According to PBE0, orthorhombic GeS in Pnma has an average volume per atom of 21.9 A^3/atom. Experiment gives it a volume of 20.54 Å³/atom (diffraction).

At the GGA-PBE level, eitelite Na$_2$Mg(CO$_3$)$_2$ shows an average volume per atom of 10.9 A^3/atom. Experimentally, it has a volume of 10.52 Å³/atom (diffraction).

According to GGA-PBEsol, chalcopyrite LiInTe$_2$ has an average volume per atom of 32.4 A^3/atom.

At the GGA-PBEsol level, D022 TaAl$_3$ shows an average volume per atom of 15.6 A^3/atom. In the lab, it shows a volume of 15.75 Å³/atom (293 K, diffraction).

At the r2SCAN+rVV10 level, A15 V$_3$Sn shows an average volume per atom of 15.7 A^3/atom. Experiment gives V3Sn (Pm-3n) a volume of 15.35 Å³/atom (diffraction).

According to revTPSS, orthoferrite SmFeO$_3$ has an average volume per atom of 11.6 A^3/atom. Experimentally, it has a volume of 11.63 Å³/atom (diffraction).

According to revPBE, Fe7C3 in Pnma has an average volume per atom of 9.2 A^3/atom. In the lab, it shows a volume of 9.31 Å³/atom (diffraction).

According to r2SCANh, CeCu₂Si₂ in I4/mmm has an average volume per atom of 16.6 A^3/atom. Experiment gives it a volume of 16.59 Å³/atom (198 K, diffraction).